Calculations on NbNi4Co (space group F-43m, #216) with r²SCAN yield a bulk modulus of 222 GPa.

Calculations on In4Al3NSb6 (space group R3m, #160) with PET-OMat-S (machine-learned potential) yield a bulk modulus of 43 GPa.

With HSE, we obtain for TiBi (space group P213) a bulk modulus of 101 GPa.

With GGA-PBEsol, we obtain for C11b NbSi2 (space group I4/mmm) a bulk modulus of 182 GPa. When NbSi2 (P6222) is measured, the bulk modulus is 191.5 GPa (single crystal, resonant ultrasound spectroscopy).

With GGA-PBEsol, we obtain for Ag6Pd (space group R-3, #148) a bulk modulus of 129 GPa.

Calculations on ZrSeS4 (space group P2/m, #10) with r²SCAN+D3(BJ) yield a bulk modulus of 37 GPa.

Calculations on SrMgS2 (space group Pmmn, #59) with GGA-PBEsol yield a bulk modulus of 56 GPa.

With r²SCAN, we obtain for Ni3Cd (space group I4/mmm, #139) a bulk modulus of 164 GPa.

Calculations on Mg6ZnAl (space group Cmmm, #65) (Cmmm ordered phase) with MACE-MPA-0 (machine-learned potential) yield a bulk modulus of 45 GPa.

With SevenNet-0 (machine-learned potential), we obtain for Ca2Ag2ZrSe4S (space group Cm, #8) a bulk modulus of 49 GPa.

With PET-OMat-S (machine-learned potential), we obtain for vanadium disilicide (VSi2) (space group I4/mmm, #139) (in the unit cell of VGe2) a bulk modulus of 109 GPa. Experimentally, unstrained VSi2 (P6222) has a bulk modulus of 167.2 GPa (single crystal, Hill average of measured single-crystal elastic constants).

With MEAM (force field), we obtain for Pt5Ni7 (space group Pmmm) a bulk modulus of 223 GPa.

With vdW-DF-C09, we obtain for SrCuGa (space group P63/mmc) a bulk modulus of 51 GPa.

Calculations on SnMn2SeS2 (space group C2/m, #12) with PET-OMat-S (machine-learned potential) (remark: not the ground state) yield a bulk modulus of 30 GPa.

With SevenNet-0 (machine-learned potential), we obtain for SrMg2AgSi (space group I4mm) a bulk modulus of 40 GPa.

Calculations on In2AlP2As (space group I4/mmm, #139) with BEEF-vdW yield a bulk modulus of 70 GPa.